DFT results

| Crystal | Symmetry | System | Method | Remark | Result | lab value |
|---|---|---|---|---|---|---|
| UCuSb | P63/mmc | - | PBEsol+SOC | - | magnetic moment per atom 0.71 μB/atom | - |
| delta-gallium selenide | P63mc | - | GLLB-SC | - | theoretical VBM–CBM gap 1.73 eV | GaSe (P63mc): band gap 3.0 eV (film, 2 layers, 77 K, scanning tunnelling spectroscopy) |
| Ca2OsBiO6 | R-3 | - | HSE12 | - | highest spin moment of any atom 2.265 μ_B | - |
| Sn2NiF6 | P-3 | magnetic moments reversed on every other (10-10) plane | DFT-HSE06 | doubtful: it includes the strain energy of another functional's geometry | total energy minus that of the run with ferromagnetic starting moments 4.08 meV per Ni atom | - |
| Na2ScBiSe2S2 | P2/m | +1.5% (001) biaxial strain, out-of-plane dimension fixed | DFT-HSE06 | - | theoretical minimum direct band gap 2.658 eV; median optical excitation energy 5.184 eV; strain energy 3.687 meV/atom; mean in-plane stress (negative in compression) 1.807 GPa | - |
| Sn3Ge7Si2 | Cm | +2% (010) biaxial strain, out-of-plane dimension fixed | DFT (LDA) | - | electronic density of states near the Fermi level (within about 0.4 eV) 0.161 states/eV per atom | - |
| Cd2SnZn2Te5 | P1 | Cm-ordered, unlike-pair fraction 37% | DFT-r2SCAN | doubtful | atomic volume 33.7 Å^3/atom | - |
| CsCuIrCl6 | P312 | - | DFT-HSE06 | - | highest spin moment of any atom 0.553 μ_B | - |
| Ge4RuCo4Ni | P4/mmm | - | DFT (LDA) | doubtful | magnetic moment per atom 0.10 μB/atom | - |
| SrCa2N2 | P-3m1 | - | HSEsol | - | theoretical VBM–CBM gap 2.66 eV | - |
| MgCdMn4S2Se4 | P1 | - | DFT-PBEsol | not the ground state | magnetic moment per atom 1.67 μB/atom | - |
| BaPbAl4Se4Te4 | C222 | lattice fixed to that of BaCaAl4Se4Te4 | HSE12 | - | theoretical VBM–CBM gap 2.80 eV | - |
| YbCoIn5 | P4/mmm | - | DFT-PBEsol | - | a 4.498 Å; c-axis lattice parameter 7.391 Å; ρ 8.950 g/cc; average nearest-neighbor distance ⟨d_NN⟩ 2.818 Å | a = 4.559, c = 7.433 Å (diffraction) |
| CuGe2O5 | P-1 | - | BLYP+D3(BJ) | - | magnetic moment per atom 0.12 μB/atom | - |
| BeCdHgTe3 | Cm | - | DFT-PBEsol | doubtful | static ε_r 14.6 | - |
| Hg2Zn3SSe4 | R3m | - | r2SCAN0 | - | theoretical VBM–CBM gap 1.81 eV | - |
| Hg2Mn6S7Se | P3m1 | - | MACE-MPA-0 (machine-learned potential) | not the ground state; without LO-TO splitting | ω_max(Γ) 277 cm⁻¹ | - |
| LiZr4TiGe4 | P4/m | - | HISS+SOC | - | atomic volume 18.1 Å^3/atom | - |
| ordered Na0.25Li0.75O | P-1 | P-1-ordered, unlike-pair fraction 44% | DFT (LDA) | doubtful: it includes the strain energy of another functional's geometry | energy difference ΔE with respect to the Cm ordered configuration -22.06 meV/atom | - |
| Sc2W | I4/mmm | - | DFT-r2SCAN | - | electronic density of states near the Fermi level (within about 0.2 eV) 1.478 states/eV per atom; mean magnitude of the group velocity on the Fermi surface 3.139 10⁵ m/s | - |
| NaZnP | P-6m2 | - | BEEF-vdW | - | E_f -0.41 eV atom⁻¹ | - |
| 36H-silicon carbide | - | applied [0001]–[11-20] shear of +4.5% | DFT-r2SCAN | doubtful: the result may have an error that comes from the set-up or the analysis | hole conductivity effective mass (directional harmonic mean) 1.057 mₑ | SiC (6H, P63mc): hole mass 1 m_e (p-type, Hall measurements) |
| LaYRe2CSi2 | Cm | on the lattice of LaYFe2CSi2 | HSE12 | - | electronic density of states near the Fermi level (within about 0.2 eV) 0.374 states/eV per atom | - |
| cesium hexafluoroplatinate(IV) (Cs2PtF6) | Fm-3m | - | DFT-PBEsol | - | ρ 5.295 g/cc; average nearest-neighbor distance ⟨d_NN⟩ 2.226 Å; a 8.968 Å; Pt-site bond length averaged over the 6 nearest neighbours 1.953 Å | a = 9.055 Å (X-ray powder diffraction) |